At the SevenNet-l3i5 (machine-learned potential) level, rocksalt TaC (remark: without LO-TO splitting) shows a highest optical phonon frequency at Γ of 495 cm^-1.
At the PET-OMAD-S (machine-learned potential) level, zinc-blende BP (F-43m) (at 20 GPa) (remark: without LO-TO splitting) shows a highest optical phonon frequency at Γ of 886 cm^-1. Experimentally, BP (zinc blende, F-43m) at ambient pressure has a highest zone-centre phonon of 794 cm⁻¹ (300 K, Raman scattering).
According to PET-OMat-S (machine-learned potential), AuAg₂Sn (P6̄m2, no. 187) (remark: without LO-TO splitting) has a highest optical phonon frequency at Γ of 139 cm^-1.
At the PET-OMAD-S (machine-learned potential) level, ZnSiN₂ (R3m, no. 160) (remark: without LO-TO splitting) shows a highest optical phonon frequency at Γ of 1007 cm^-1.
According to PBEsol, B2 AgCd (P = 3 GPa) (remark: without LO-TO splitting) has a highest optical phonon frequency at Γ of 149 cm^-1.
According to PET-OMAD-S (machine-learned potential), anatase-type ZrO2 (I41/amd) (remark: without LO-TO splitting) has a highest optical phonon frequency at Γ of 604 cm^-1. When ZrO2 (monoclinic, P21/c) is measured, the highest zone-centre phonon is 757 cm⁻¹ (highest Raman-active mode, Raman spectroscopy).
At the r2SCAN level, hcp Re (+2.4% isotropic strain within the (0001) plane) (remark: without LO-TO splitting) shows a highest optical phonon frequency at Γ of 103 cm^-1.
At the PBEsol level, ScAg2Al (Fm-3m) (remark: without LO-TO splitting) shows a highest optical phonon frequency at Γ of 239 cm^-1.
According to GFN1-xTB (tight binding), iodargyrite (AgI) (remark: without LO-TO splitting) has a highest optical phonon frequency at Γ of 144 cm^-1. When AgI (P63mc) is measured, the highest zone-centre phonon is 112 cm⁻¹ (nanostructure, Raman scattering).
According to PBEsol, W₂NbC₃ (P6̄m2, no. 187) (remark: without LO-TO splitting) has a highest optical phonon frequency at Γ of 721 cm^-1.
According to r2SCAN, tetragonal PdO (P42/mmc) (at 15 GPa) (remark: without LO-TO splitting) has a highest optical phonon frequency at Γ of 669 cm^-1. As measured, PdO (P42/mmc) at ambient pressure has a highest zone-centre phonon of 651 cm⁻¹ (B1g, highest of Raman-active modes only, Raman scattering).
At the PBEsol level, SiTaC2 (R-3m) (remark: without LO-TO splitting) shows a highest optical phonon frequency at Γ of 746 cm^-1.
According to PBEsol, rock-salt HfC (Fm-3m) (+4.5% shear strain between [001] and [110]) (remark: without LO-TO splitting) has a highest optical phonon frequency at Γ of 466 cm^-1.
According to PET-OMAD-S (machine-learned potential), TiAgIr2 (P4/mmm) (remark: without LO-TO splitting) has a highest optical phonon frequency at Γ of 224 cm^-1.
At the PBEsol level, InAl₂P₂As (P3m1, no. 156) (remark: without LO-TO splitting) shows a highest optical phonon frequency at Γ of 434 cm^-1.
At the PET-OMAD-S (machine-learned potential) level, alpha-MoB₂ (P6/mmm, no. 191) (P = 20 GPa) (remark: without LO-TO splitting) shows a highest optical phonon frequency at Γ of 930 cm^-1.
According to LDA, B2 ScCu (remark: without LO-TO splitting) has a highest optical phonon frequency at Γ of 196 cm^-1.
According to PET-OMat-S (machine-learned potential), YScIn2N4 (P4mm) (remark: without LO-TO splitting) has a highest optical phonon frequency at Γ of 594 cm^-1.
At the LDA level, TaMoC₂ (P3̄m1, no. 164) (remark: without LO-TO splitting) shows a highest optical phonon frequency at Γ of 677 cm^-1.
At the PBEsol level, delafossite CuInO₂ (R3̄m, no. 166) (P = 9 GPa) (remark: without LO-TO splitting) shows a highest optical phonon frequency at Γ of 708 cm^-1. In the lab, CuInO2 (3-layer polytype, R-3m) at ambient pressure shows a highest zone-centre phonon of 678 cm⁻¹ (powder, Raman).
At the PBEsol level, ordered Hf₀.₇₅Zr₀.₂₅N (P6̄m2, no. 187) (remark: without LO-TO splitting) shows a highest optical phonon frequency at Γ of 659 cm^-1.
According to PET-OMAD-S (machine-learned potential), AuCu3-type ScGa₃ (-0.75% isotropic strain within the (111) plane) (remark: without LO-TO splitting) has a highest optical phonon frequency at Γ of 253 cm^-1.
At the PBEsol level, Mg₂Ni₃B (R3̄m, no. 166) (remark: without LO-TO splitting) shows a highest optical phonon frequency at Γ of 420 cm^-1.
According to PBE, epsilon-FeSi (remark: without LO-TO splitting) has a highest optical phonon frequency at Γ of 465 cm^-1. Measurements on FeSi (P213) find a highest zone-centre phonon of 454 cm⁻¹ (cubic B20, single crystal, 4 K, far-infrared reflectivity).